Simulation summary

| compound | space group | case | theory | calculated electronic band gap [eV] | experimental value |
|---|---|---|---|---|---|
| ordered InTe0.5Se0.5 | - | 2D sheet, +1.5% in-plane biaxial strain | DFT-LDA | 1.08 | - |
| orthorhombic InAl2NAs2 | Imm2 | - | DFT (PBEsol) | 0.00 | - |
| rock-salt vanadium monoxide | Fm-3m | (110) in-plane biaxial strain of +3% | DFT-LDA | 0.00 | - |
| rhombohedral InAlO3 | R32 | [1-100] axis strained uniaxially by +0.75% | PBEsol+D3(BJ) | 2.44 | - |
| HgZnS2 | P63mc | +0.8% uniaxial strain along [11-20] | HSE06@PBE | 1.35 | - |
| tetragonal K2PdCl4 (potassium tetrachloropalladate(II)) | P4/mmm | (100) in-plane biaxial strain of +3.6% | r2SCAN meta-GGA | 1.77 | unstrained K2PdCl4 (P4/mmm): optical gap 1.83 eV (single crystal, 8 K, optical absorption) |
| monoclinic ordered BeZn0.5Cd0.5O2 | Pm | [100] axis strained uniaxially by -1.5% | HSE06@PBE | 2.97 | - |
| tetragonal ordered Zn0.5Cd0.5O | P4/mmm | (100) in-plane biaxial strain of +3.6% | SCAN | 0.00 | - |
| Ag2AlGaTe4 | I-4 | - | PBE0@PBE | 1.99 | - |
| ordered In0.75Ga0.25Se0.75S0.25 | - | 2D sheet, -2.4% in-plane biaxial strain | r2SCAN meta-GGA | 2.29 | - |
| orthorhombic ordered Ga0.5Al0.5N | Pmn21 | under 4 GPa pressure | HSE06@PBE | 4.45 | - |
| tetragonal TiTaCo6 | P4/mmm | (100) in-plane biaxial strain of +1.5% | DFT (PBE) | 0.00 | - |
| SnS2 | - | sheet, +0.75% biaxial strain in its plane | PBE0@PBE | 3.18 | - |
| monoclinic ordered Mg0.375Zn0.625O | Pm | - | DFT (PBE) | 1.53 | - |
| orthorhombic ZnGePAs | I212121 | under uniaxial strain of +2% in the [010] direction, other dimensions fixed | HSE06@PBE | 1.12 | - |
| trigonal Ru2PtNi | P3m1 | (0001) in-plane biaxial strain of -1.5% | DFT-LDA | 0.00 | - |
| rhombohedral GaBPAs | R3m | - | PBEsol+D3(BJ) | 0.63 | - |
| Al3B5Sb8 | Pm | - | HSE06+D3(BJ) | 0.00 | - |
| trigonal HfSSe | P3m1 | P3m1 atomic arrangement with 50% mixed pairs | DFT-LDA | 0.53 | - |
| orthorhombic ordered Sn0.5Ge0.5S | Pmc21 | - | HSE06 hybrid DFT | 1.43 | - |
| rhombohedral HgRuP2 | R3m | - | r2SCAN meta-GGA | 0.00 | - |
| rhombohedral ScGaO3 | R32 | in the InGaO3 lattice | DFT (PBE) | 3.41 | - |
| Ga4Se3S | P3m1 | - | HSE06 hybrid DFT | 1.58 | - |
| monoclinic ordered W0.75Mo0.25SSe | Pm | [010] axis strained uniaxially by -1.5% | HSE06@PBE | 1.22 | - |